{"formula": "Zn₂Be₂S₃Se", "sg": "Pm", "xc": "PET-OMat-S (machine-learned potential)", "lowest zone-centre optic mode frequency (negative when imaginary) [cm⁻¹]": 61.11}
{"formula": "RhFeZr₂", "sg": "P4/mmm", "xc": "GAM", "magnetization M [μB/atom]": 0.33}
{"formula": "germanium carbide", "sg": "Ama2", "xc": "AM05", "remark": "doubtful: it includes the strain energy of another functional's geometry", "heat of formation [eV atom⁻¹]": 0.82}
{"formula": "TaHf₅", "sg": "P6̄2m", "xc": "DFT (PBEsol)", "volume [Å³ per atom]": 20.9}
{"formula": "magnesium aluminum oxide spinel", "case": "-1.5% uniaxial strain along [111]", "xc": "hybrid DFT (HSE06)", "calculated bandgap [eV]": 7.21}
{"formula": "CsVI6", "sg": "C2/m", "xc": "DFT (PBEsol)", "volume [Å³ per atom]": 40.6}
{"formula": "PtSrP", "sg": "P6̄m2", "xc": "DFT (PBEsol)", "remark": "without LO-TO splitting", "highest phonon wavenumber at q = 0 (without LO–TO splitting) [cm⁻¹]": 318}
{"formula": "In₃TlBr₄", "sg": "Cmmm", "xc": "hybrid DFT (HSE06)", "calculated direct band gap [eV]": 1.830}
{"formula": "HgCd₂MgS₄", "sg": "Pm", "case": "+1.2% uniaxial strain along [001]", "xc": "PET-MAD-S 1.6 (machine-learned potential)", "volume [Å³ per atom]": 24.9}
{"formula": "Ba₆Te₂S₃Se", "sg": "C2", "xc": "PET-OMat-S (machine-learned potential)", "heat of formation [eV atom⁻¹]": -1.95}
{"formula": "bismuth(III) phosphate", "sg": "Cmcm", "experimental value": "BiPO4 (P21/c): highest zone-centre phonon 1076 cm⁻¹ (FTIR of powder)", "xc": "r²SCAN+D4", "remark": "without LO-TO splitting", "highest phonon wavenumber at q = 0 (without LO–TO splitting) [cm⁻¹]": 1059}
{"formula": "In₂CdGeO₆", "sg": "R3̄", "xc": "DFT (PBEsol)", "remark": "doubtful", "static relative permittivity": 14.7}